Simulation summary

When MgZn$_4$O$_5$ (space group C2/m) (+1.5% uniaxial strain along [001]) is calculated with PBEsol, the electron effective mass is 0.21 electron masses. We ran PBE on Mg5HgO6 (space group C2/m) and found that its density is 5.470 g/cm³, its mean distance to the nearest neighbour is 2.128 Å, its lattice constant a is 16.17 Å, its lattice constant b is 3.086 Å, its lattice constant c is 5.381 Å and its β of the conventional cell is 109.0 °. When Li2As3 (space group C2/m) is calculated with SCAN, the calculated smallest direct gap is 0.769 eV. When SiGa (space group F-43m) is calculated with SCAN, the density of states within about 0.2 eV of the Fermi level is 0.562 states/eV per atom and the mean Fermi velocity is 7.950 10⁵ m/s. We ran PET-OMat-S (machine-learned potential) on BaMoP$_2$O$_8$ (space group C2/m) (+2% biaxial strain in the (001) plane) and found that its volume is 15.3 Å³ per atom. In the lab, unstrained BaMoP2O8 (C2/m) shows a volume of 14.06 Å³/atom (diffraction). When ZrTe$_2$ (space group P$\bar{3}$m1) is calculated with PBE, the volume is 32.3 Å³ per atom. We ran TPSS on Mo$_2$SSe$_3$ (space group P3m1) and found that its calculated band gap is 0.65 eV. We ran SevenNet-0 (machine-learned potential) on Li4Ag2ZnGe (space group R3m) (+1.5% uniaxial strain along [0001]) and found that its energy relative to the unstrained cell is 0.650 meV/atom and its uniaxial stress, positive in tension is 0.847 GPa.